We ran PBEsol on orthorhombic Cd4MgSe2Te3 (space group Imm2) and found that its bulk modulus is 44 GPa. We ran PET-OMat-S (machine-learned potential) on Ni2AuZn (space group Cmmm) and found that its bulk modulus is 155 GPa. When tetragonal FeCo2Pt (space group P4/mmm) is calculated with PBEsol, the bulk modulus is 226 GPa. When NiAs-type MgSe is calculated with r2SCAN, the bulk modulus is 67 GPa. As measured, MgSe (Fm-3m) has a bulk modulus of 62.8 GPa (powder, energy-dispersive X-ray diffraction under pressure). We ran PBEsol on Ti2NbZn (space group Fm-3m) and found that its bulk modulus is 137 GPa. We ran r2SCAN on rhombohedral Mg2AlGa3O8 (space group R-3m) and found that its bulk modulus is 190 GPa. We ran PET-OMat-S (machine-learned potential) on monoclinic Ru2PtCuAl2 (space group C2) and found that its bulk modulus is 192 GPa. When Ta3NbAs4P4 (space group P1) is calculated with PET-MAD-S 1.6 (machine-learned potential), the bulk modulus is 133 GPa. When trigonal Ba3Hf2SnO9 (space group P-3m1) is calculated with PBEsol, the bulk modulus is 164 GPa. When tetragonal Mg2TaPt3 (space group P4/mmm) is calculated with PBEsol, the bulk modulus is 162 GPa. We ran PBEsol on trigonal Li3YSc2S3Te3 (space group P31m) and found that its bulk modulus is 44 GPa. We ran MACE-MPA-0 (machine-learned potential) on hexagonal W2P3 (space group P-6m2) and found that its bulk modulus is 225 GPa. When tetragonal HfZr2Ru3 (space group P4/mmm) is calculated with MACE-MPA-0 (machine-learned potential), the bulk modulus is 193 GPa. We ran PBEsol on rhombohedral C3Si4Ge7 (space group R3m) and found that its bulk modulus is 98 GPa. When PdPbBr6 (space group R-3m) is calculated with SevenNet-l3i5 (machine-learned potential), the bulk modulus is 14 GPa. When orthorhombic Gd2Co2SiGe5 (space group Amm2) is calculated with PBEsol, the bulk modulus is 113 GPa. When cubic Co3CuN (space group Pm-3m) is calculated with PBEsol, the bulk modulus is 233 GPa. When Hf2InN (space group R-3m) is calculated with HSE06, the bulk modulus is 152 GPa. We ran MACE-MPA-0+D3(BJ) (machine-learned potential) on CdHgZn2S4 (space group Cm) and found that its bulk modulus is 67 GPa. We ran SevenNet-0 (machine-learned potential) on monoclinic CrMo2Rh6Pt3 (space group C2/m) and found that its bulk modulus is 242 GPa. We ran PBEsol on orthorhombic Mg3Ir2Cu (space group Cmmm) and found that its bulk modulus is 127 GPa. We ran MACE-MPA-0 (machine-learned potential) on CaSeO4 (space group I-4) (remark: doubtful: it relaxed to a cell whose proportions differ from the given one's by over 8%) and found that its bulk modulus is 12 GPa. When cubic BaMg3Se4 (space group Pm-3m) is calculated with PET-OMAD-S (machine-learned potential), the bulk modulus is 53 GPa. When Ga5As4Sb (space group Imm2) is calculated with PET-OMAD-S (machine-learned potential), the bulk modulus is 60 GPa.